Simulation summary

When Si (Fd-3m) is measured, the band gap is 1.12 eV (diamond cubic, 300 K, absorptance spectroscopy with Tauc analysis).
Task: estimate the HISS result for diamond cubic Si (space group Fd-3m) (on the r2SCAN structure).
Answer: calculated band gap 1.4 eV

Q: What does LAK give for strontium tetraborate (SrB4O7) (space group Pmn21, no. 31)?
A: The calculated least direct gap is 8.40 eV.